ordered GeS0.5Te0.5Se [Cm]
functional: LDA
theoretical direct band gap: 0.594 eV

BaGeAs2O8 [C2/m], (001) in-plane biaxial strain of -3%, no out-of-plane cell relaxation
functional: GW (G₀W₀@r²SCAN)
theoretical direct band gap: 6.191 eV

ordered CaS0.5Se0.5 [R-3m], uniaxially strained by +1.5% along [0001]
functional: PBEsol+SOC
theoretical direct band gap: 2.772 eV

AgInS2 [P-4m2]
functional: HSE06
theoretical direct band gap: 1.332 eV
experiment: AgInS2 (chalcopyrite, I-42d): band gap 1.9 eV

rock-salt CaSe [Fm-3m], +1.5% uniaxial strain along [111], other dimensions held
functional: optB88-vdW
theoretical direct band gap: 3.199 eV
experiment: unstrained CaSe (Fm-3m): smallest direct gap 4.9 eV

Ga7P5As2 [R3m]
functional: HSE03
theoretical direct band gap: 1.773 eV

orthorhombic mercury monoxide, under +3.38% shear between [100] and [001]
functional: HSE06+D3
remark: doubtful: two programs disagree under rVV10
theoretical direct band gap: 3.027 eV

K2BaMo2O8 [R-3m], uniaxially strained by -2% along [1-100]
functional: r²SCAN0
theoretical direct band gap: 7.200 eV

wolframite-type MgMoO4 [P2/c], at 2 GPa
functional: SCAN+rVV10
theoretical direct band gap: 2.938 eV
experiment: MgMoO4 (C2/m) at ambient pressure: band gap 4.97 eV (single crystal, optical absorption edge)

Ti2Sn3S7Se3 [P3m1], uniaxially strained by +0.75% along [11-20]
functional: revPBE0
remark: doubtful: the cells may differ in a second way, such as a distortion that only some of them made, so their differences needn't come from the stated change
theoretical direct band gap: 1.665 eV

Ca2BiSbO6 [R-3], in the Ba2BiSbO6 lattice
functional: LDA
theoretical direct band gap: 2.644 eV

BaZnAsF [P4/nmm], in the SrZnAsF lattice
functional: PBEsol
theoretical direct band gap: 0.161 eV